* Cd$_4$Cu (No. 139): DFT-r2SCAN volume 19.2 Å³/atom
* AuCu3 (Pmm2), on the lattice of AuAg3: DFT (LDA) density of states within about 0.2 eV of the Fermi energy 0.310 states/eV per atom, ⟨v$_F$⟩ 9.266 10⁵ m/s
* BCoNY (No. 129): DFT-PBEsol density of states within about 0.2 eV of the Fermi energy 0.278 states/eV per atom, shear modulus (VRH average) 118.0 GPa, Young's modulus (Voigt–Reuss–Hill average) 298.3 GPa, elastic stiffness constant C$_{11}$ 333.4 GPa, elastic stiffness constant C$_{12}$ 156.1 GPa, elastic stiffness constant C$_{13}$ 135.1 GPa
* Sn2GeSe6 (R-3): r2SCAN+rVV10 computed E$_g$ 0.61 eV
* CdHgO$_7$Zn$_5$ (No. 160): DFT-r2SCAN theoretical density 6.840 g cm⁻³, average nearest-neighbor distance 1.986 Å, unit-cell parameter a 3.283 Å, lattice constant c 58.68 Å, average nearest-neighbor distance at the 4-coordinate O site 2.048 Å
* calcium molybdate (CaMoO$_4$) (No. 125): optB86b-vdW volume 12.7 Å³/atom [measured: CaMoO4 (I41/a): volume = 12.99 Å³/atom (298 K, diffraction)]
* In2TeSe (Ima2): DFT (LDA) (remark: doubtful: it includes the strain energy of another functional's geometry) ΔH$_{mix}$ relative to InTe (I4/mcm) and InSe (I4/mcm) 10.34 meV/atom
* NaSScTe (No. 9): PET-MAD-S 1.6+D3(BJ) (machine-learned potential) bulk modulus B 34 GPa
* Cs$_2$IrKO$_6$ (No. 225): DFT-r2SCAN (remark: without LO-TO splitting) highest Γ-point phonon frequency 775 cm-1
* Te$_8$Tl$_3$Y$_3$Zr (No. 166): DFT-r2SCAN (remark: without LO-TO splitting) highest Γ-point phonon frequency 185 cm-1
* ZnAlBO4 (I-4), +0.8% biaxial strain in the (001) plane: vdW-DF3-opt1 volume 10.2 Å³/atom
* Zr2S2SeTe (P3m1): r2SCAN+rVV10 density of states within about 0.2 eV of the Fermi energy 0.228 states/eV per atom
* γ-TiAl (P4/mmm), -3% uniaxial strain along [001]: optB88-vdW lowest optical-branch frequency at the BZ center (negative for an imaginary mode) 266.7 cm-1
* orthorhombic tungsten phosphide: DFT-r2SCAN density of states within about 0.2 eV of the Fermi energy 0.365 states/eV per atom
* CuKNa$_4$O$_2$Se (No. 123), +3% [001] uniaxial strain: DFT-r2SCAN static ε$_r$ 8.0
* Ca$_2$FN$_2$ (No. 15): PET-OMat-S (machine-learned potential) volume 15.1 Å³/atom
* FeLa$_2$O$_6$Zn (No. 148), external pressure of 10 GPa: CHGNet 0.3.0 (machine-learned potential) (remark: without LO-TO splitting) highest Γ-point phonon frequency 656 cm-1
* Pt$_3$Ti$_2$ (No. 12): DFT-r2SCAN λ$_e$-ph 0.834, 300 K electron mean free path 2.258 nm
* LiZnNO4 (I-4): r2SCAN+rVV10 ΔE$_f$ -1.00 eV atom⁻¹
* alpha-silver gallium oxide (No. 166), shear strain of +1.5% between the [11$\bar{2}$0] and [0001] directions: DFT-r2SCAN (remark: without LO-TO splitting) highest Γ-point phonon frequency 670 cm-1 [measured: unstrained AgGaO2 (3-layer polytype, R-3m): highest zone-centre phonon = 674 cm⁻¹ (powder, Raman)]
* BiTi$_3$ (No. 194): DFT (LDA) computed E$_g$ 0.00 eV [measured: BiTi3 (phase not stated): band gap = 0 eV (a metal, no gap)]
* CaF$_6$NaRb$_2$ (No. 225), external pressure of 9 GPa: PET-OMAD-S (machine-learned potential) lowest optical-branch frequency at the BZ center (negative for an imaginary mode) -95.06 cm-1
* CSiSn (No. 8), lattice fixed to that of GeSiC: HISS+SOC density of states within about 0.2 eV of the Fermi energy 0.141 states/eV per atom
* MoNScSn (No. 164): DFT-r2SCAN theoretical density 7.170 g cm⁻³, average nearest-neighbor distance 2.367 Å, unit-cell parameter a 3.282 Å, lattice constant c 13.58 Å, average nearest-neighbor distance at the 3-coordinate Mo site 2.125 Å